GGA-PBE predicts that L12 TiCo3 in Pm-3m (at 16 GPa) has a computed VBM–CBM gap of 0.0 eV.
HSE06@PBE gives Ge<sub>2</sub>SSe in #11 (+1.5% [100]/[010] shear strain) (remark: doubtful: the step to a band edge, which was taken from another method's bands, may not hold here) a computed VBM–CBM gap of 1.4 eV. In the lab, unstrained Ge2SSe (alloy, Pnma) shows a band gap of 1.38 eV (polarised absorption and photoreflectance).
r²SCAN+rVV10 predicts that CdZnO<sub>2</sub> (cadmium zinc oxide) in #8 (input geometry with Cm symmetry, configuration 1) has a computed VBM–CBM gap of 0.4 eV.
LDA predicts that NaAl<sub>2</sub>NbO<sub>6</sub> (sodium aluminum niobium oxide) in #99 (remark: doubtful: it relaxed to a cell whose proportions differ from the given one's by over 8%) has a computed VBM–CBM gap of 0.4 eV.
LDA predicts that Sr<sub>2</sub>InTaO<sub>6</sub> (strontium indium tantalum oxide) in #12 has a computed VBM–CBM gap of 3.8 eV. Experimentally, Sr2InTaO6 (P21/c) has a band gap of 3.84 eV (powder, diffuse reflectance).
LDA gives K<sub>2</sub>TaNbO<sub>6</sub> (potassium tantalum niobium oxide) in #225 a computed VBM–CBM gap of 1.8 eV. When KTa0.5Nb0.5O3 (alloy) is measured, the band gap is 3.6 eV.
LDA gives Co<sub>2</sub>SnSi (cobalt tin silicide) in #44 (-2% equibiaxial strain in (100)) a computed VBM–CBM gap of 0.0 eV.
B3PW91 gives BiSbS<sub>3</sub> in #160 a computed VBM–CBM gap of 1.2 eV.
HSE06@PBE predicts that InGa<sub>2</sub>Al<sub>2</sub>N<sub>5</sub> (indium gallium aluminum nitride) in #8 has a computed VBM–CBM gap of 2.9 eV.
r²SCAN gives IrCo3Si4 in R3 (+4.5% shear strain between [0001] and [1-100]) a computed VBM–CBM gap of 0.0 eV.
GGA-PBEsol predicts that the Na-Zn-Ga compound NaZnGa<sub>8</sub> in #12 has a computed VBM–CBM gap of 0.0 eV.
HSE predicts that In<sub>2</sub>Ga<sub>2</sub>Se<sub>3</sub>Te in #156 (+1.2% [11-20]/[0001] shear strain) has a computed VBM–CBM gap of 0.6 eV.